{"formula": "monoclinic Sc2S2O6ClF", "sg": "Pm", "xc": "r2SCAN", "formation enthalpy [eV atom⁻¹]": -2.41}
{"formula": "SiH3Cl", "sg": "Cmc21", "case": "at 4 GPa", "xc": "PBEsol+D3", "atomic volume [Å³/atom]": 11.4}
{"formula": "BaF2", "sg": "P63/mmc", "xc": "MS2", "remark": "doubtful: it includes the strain energy of another functional's geometry", "formation enthalpy [eV atom⁻¹]": -3.71, "expt.": "BaF2 (Fm-3m): formation enthalpy = -1207.1 kJ/mol (298 K)"}
{"formula": "tetragonal SnSe2", "sg": "I-42d", "xc": "r2SCAN", "atomic volume [Å³/atom]": 32.5, "expt.": "SnSe2 (P-3m1): volume = 25.73 Å³/atom (diffraction)"}